- Li2BaCaP2 (P-3m1, No. 164): DFT (LDA) (remark: doubtful: it includes the strain energy of another functional's geometry) energy of formation -1.03 eV per atom
- MnFe2Al (Fm-3m): DFT (r2SCAN) (remark: not the ground state) lattice constant a 5.841 Å [experiment: a = 5.816 Å (experiment)]
- Cd5Se3Te2(010) surface (R3m, No. 160), 4.4 Å thick film: AM05 (remark: doubtful: it includes the strain energy of another functional's geometry) surface energy 0.23 J/m²
- WOBr2I2 (C2/m, No. 12), point defect S_Br, 10% S doping: optB86b-vdW density of states within about 0.4 eV of the Fermi level 0.329 states/eV per atom